PET-OMat-S (machine-learned potential) predicts that Ni2ZnGe in Fm-3m (at 1.5 GPa) (remark: without LO-TO splitting) has a top zone-centre optical mode of 213 cm⁻¹. PET-MAD-S 1.6 (machine-learned potential) gives Sn2Zn3Te5 in No. 12 (remark: without LO-TO splitting) a top zone-centre optical mode of 151 cm⁻¹. DFT-r2SCAN gives AlInZn3O6 in No. 160 (remark: without LO-TO splitting) a top zone-centre optical mode of 697 cm⁻¹. DFT-PBEsol predicts that CSi3 in No. 115 (remark: without LO-TO splitting) has a top zone-centre optical mode of 626 cm⁻¹. DFT-PBEsol predicts that D019 InTi3 in No. 194 (remark: doubtful: differences from other cells or methods may come from unequal k-meshes, smearings or other settings; without LO-TO splitting) has a top zone-centre optical mode of 267 cm⁻¹. DFT-PBEsol predicts that chalcopyrite CdGeAs2 in I-42d (+0.75% biaxial strain in the (001) plane) (remark: without LO-TO splitting) has a top zone-centre optical mode of 260 cm⁻¹. Experiment gives CdGeAs2 (I-42d) a highest zone-centre phonon of 274 cm⁻¹ (at room temperature, by Raman scattering, on a slice of an ingot). DFT-PBE predicts that an isolated sheet of Cd2AsI (remark: without LO-TO splitting) has a top zone-centre optical mode of 203 cm⁻¹. MACE-MPA-0 (machine-learned potential) predicts that InAuBaAs2 in No. 156 (+3% uniaxial strain along [0001]) (remark: without LO-TO splitting) has a top zone-centre optical mode of 152 cm⁻¹. PET-MAD-S 1.6 (machine-learned potential) gives 2H-carborundum in No. 186 (-1.2% biaxial strain in the (10-10) plane) (remark: without LO-TO splitting) a top zone-centre optical mode of 851 cm⁻¹. When unstrained SiC (3-layer polytype, F-43m) is measured, the highest zone-centre phonon is 795 cm⁻¹ (Raman). DFT-PBE predicts that rock-salt LaO in Fm-3m (remark: without LO-TO splitting) has a top zone-centre optical mode of 325 cm⁻¹. PET-MAD-S 1.6 (machine-learned potential) gives GaAlNSb in Pmm2 (remark: without LO-TO splitting) a top zone-centre optical mode of 736 cm⁻¹. DFT-PBE predicts that InBP2 in P-4m2 (+3% biaxial strain in the (001) plane) (remark: without LO-TO splitting) has a top zone-centre optical mode of 610 cm⁻¹. MACE-MPA-0 (machine-learned potential) predicts that NbW2CN2 in No. 6 (remark: without LO-TO splitting) has a top zone-centre optical mode of 616 cm⁻¹. SevenNet-0 (machine-learned potential) gives double perovskite Pb2ScSbO6 (remark: without LO-TO splitting) a top zone-centre optical mode of 757 cm⁻¹. vdW-DF-cx gives B2 MgLu in No. 221 (remark: without LO-TO splitting) a top zone-centre optical mode of 234 cm⁻¹. rev-vdW-DF2 predicts that Al2Ge2O5 in P-3m1 (remark: without LO-TO splitting) has a top zone-centre optical mode of 642 cm⁻¹. DFT-PBEsol gives sodium hexafluoroindate in No. 225 (remark: without LO-TO splitting) a top zone-centre optical mode of 542 cm⁻¹. PET-OMat-S (machine-learned potential) predicts that GaCuRe2 in No. 123 (remark: without LO-TO splitting) has a top zone-centre optical mode of 252 cm⁻¹. DFT-PBEsol gives SnHfPb2O6 in No. 107 (on the lattice of Pb2HfTiO6) (remark: without LO-TO splitting) a top zone-centre optical mode of 875 cm⁻¹. DFT (LDA) gives ZrGeO4 in I-4m2 (+3% biaxial strain in the (110) plane) (remark: without LO-TO splitting) a top zone-centre optical mode of 729 cm⁻¹. In experiments on unstrained ZrGeO4 (I41/a), the highest zone-centre phonon is 802 cm⁻¹ (powder, Raman spectroscopy). PET-OMAD-S (machine-learned potential) gives Au5Ag9 in No. 156 (remark: without LO-TO splitting) a top zone-centre optical mode of 170 cm⁻¹. GFN1-xTB (tight binding) predicts that Sn3Ge4Si3 in Cm (remark: without LO-TO splitting) has a top zone-centre optical mode of 397 cm⁻¹. GFN1-xTB (tight binding) predicts that SiGe in No. 38 (+2.4% biaxial strain in the (100) plane) (remark: without LO-TO splitting) has a top zone-centre optical mode of 363 cm⁻¹. Measurements on Si0.5Ge0.5 (diamond-type random alloy, Fd-3m) find a highest zone-centre phonon of 490 cm⁻¹ (film, 300 K, Raman scattering). SevenNet-0 (machine-learned potential) gives Ni5CoCuMn in No. 47 (remark: without LO-TO splitting) a top zone-centre optical mode of 260 cm⁻¹.